DFT results

stannite-type Cu2ZnGeS4, +2.4% uniaxial strain parallel to [001]
functional: HSE06
average volume per atom: 19.0 A^3/atom

Li2ZnGeTe4 [I-4, tetragonal]
functional: HISS
average volume per atom: 29.6 A^3/atom

gamma-TiCu [P4/nmm, tetragonal], biaxial ε_∥ = +2.4%, (100) plane
functional: optB88-vdW
average volume per atom: 14.6 A^3/atom
experiment: unstrained TiCu (P4/nmm): volume = 14.22 Å³/atom (diffraction)

BaRhGe3 [Fmm2, orthorhombic]
functional: PBEsol
average volume per atom: 20.6 A^3/atom